TPSS run on trigonal TiAgB (space group P-3m1) finished: density of states within about 0.2 eV of the Fermi level = 0.536 states/eV per atom
DFT-r2SCAN run on tetragonal Ti2NiZn5 (space group I4/mmm) finished: density of states within about 0.2 eV of the Fermi level = 0.658 states/eV per atom
AM05 run on orthorhombic MoPd3Rh5 (space group Imm2) finished: density of states within about 0.2 eV of the Fermi level = 1.041 states/eV per atom
vdW-DF-cx run on tetragonal TiW4 (space group I4/m) finished: density of states within about 0.2 eV of the Fermi level = 0.548 states/eV per atom
DFT-PBEsol run on tetragonal BaCu2P2 (space group I4/mmm), (100) in-plane biaxial strain of +3.6%, no out-of-plane cell relaxation finished: density of states within about 0.2 eV of the Fermi level = 0.505 states/eV per atom, energy relative to the unstrained cell = 24.03 meV/atom, mean in-plane stress, positive in tension = 5.394 GPa
DFT-PBEsol run on orthorhombic iron diboride (FeB2) (space group Pmmn), lattice fixed to that of RuB2 finished: density of states within about 0.2 eV of the Fermi level = 0.357 states/eV per atom
r2SCAN+SOC run on ScPtCuTl (space group F-43m) finished: density of states within about 0.2 eV of the Fermi level = 0.455 states/eV per atom, mean Fermi velocity = 5.699 10⁵ m/s
vdW-DF3-opt1 run on rhombohedral Ta5C3Sb2 (space group R-3m) finished: density of states within about 0.2 eV of the Fermi level = 0.529 states/eV per atom
DFT-PBEsol run on monoclinic AgCu2In5 (space group Cm), -0.8% isotropic strain within the (001) plane (remark: doubtful: the k-mesh, or the interpolation on it, may be too coarse) finished: density of states within about 0.2 eV of the Fermi level = 0.321 states/eV per atom
DFT-PBEsol run on SmCo3B2 (space group P6/mmm), -2.4% uniaxial strain along [0001] finished: density of states within about 0.2 eV of the Fermi level = 1.908 states/eV per atom, spin polarisation near the Fermi level = 71.30 %, largest spin moment on one atom = 5.301 μB, energy relative to the unstrained cell = 1.892 meV/atom, uniaxial stress, positive in tension = -2.141 GPa
optB88-vdW run on monoclinic Sr2CdGeN (space group P21/m), -3% isotropic strain within the (001) plane finished: density of states within about 0.2 eV of the Fermi level = 0.415 states/eV per atom
DFT-r2SCAN run on tetragonal Ta4FeIr3 (space group I4/mmm), lattice fixed to that of Hf4FeIr3 finished: density of states within about 0.2 eV of the Fermi level = 0.927 states/eV per atom, spin polarisation near the Fermi level = -3.04 %, largest spin moment on one atom = 2.381 μB
r2SCAN+rVV10 run on AgCu2Cl4 (space group P-42m), at 1 GPa finished: density of states within about 0.2 eV of the Fermi level = 1.046 states/eV per atom
DFT-HSE06 run on orthorhombic MoPt3 (space group Pmmn) finished: density of states within about 0.2 eV of the Fermi level = 0.535 states/eV per atom, shear modulus (Hill average) = 109.3 GPa, Young's modulus (Hill average) = 292.5 GPa, Poisson's ratio (Hill average) = 0.338, longitudinal speed of sound in a polycrystal = 4.867 km/s, transverse speed of sound in a polycrystal = 2.408 km/s
DFT-PBEsol run on Sr2Co2GeSi (space group P4mm), on the lattice of Sr2Rh2GeSi finished: density of states within about 0.2 eV of the Fermi level = 1.044 states/eV per atom
DFT-HSE06 run on Pd2Se (space group P63/mmc), on the lattice of Pd2Te finished: density of states within about 0.2 eV of the Fermi level = 0.569 states/eV per atom
r2SCAN+rVV10 run on BaFe2Se4 (space group I4/m), +1.5% biaxial strain in the (001) plane (remark: not the ground state) finished: density of states within about 0.2 eV of the Fermi level = 0.368 states/eV per atom, spin polarisation near the Fermi level = 90.65 %, largest spin moment on one atom = 2.647 μB [experiment: unstrained BaFe2Se4 (I4/m): ordered moment 2.09 μB (for Fe, 2 K, neutron powder diffraction)]
BEEF-vdW run on tetragonal Ir3PtCu2 (space group P4mm) finished: density of states within about 0.2 eV of the Fermi level = 1.088 states/eV per atom
WC run on CrRu3 (space group Pm-3m), on the lattice of CrCo3 finished: density of states within about 0.2 eV of the Fermi level = 0.820 states/eV per atom, mean Fermi velocity = 5.789 10⁵ m/s, largest spin moment on one atom = 0.000 μB
r2SCAN-L run on tetragonal Sr2Mg3GaSn4 (space group P-4m2) (remark: doubtful) finished: density of states within about 0.2 eV of the Fermi level = 0.230 states/eV per atom
WC run on trigonal TiTaGaC (space group P-3m1) finished: density of states within about 0.2 eV of the Fermi level = 0.297 states/eV per atom
DFT-HSE06 run on orthorhombic LiCoN (space group Pmn21) finished: density of states within about 0.2 eV of the Fermi level = 0.284 states/eV per atom
r2SCAN+SOC run on tetragonal MoCo4Al5 (space group P4/mmm), +2.4% isotropic strain within the (001) plane finished: density of states within about 0.2 eV of the Fermi level = 0.637 states/eV per atom, mean in-plane stress, positive in tension = 7.471 GPa
vdW-DF-cx run on rhombohedral MgHf2Pt4Zn (space group R-3m), +2.4% strain along [0001], no Poisson relaxation finished: density of states within about 0.2 eV of the Fermi level = 0.504 states/eV per atom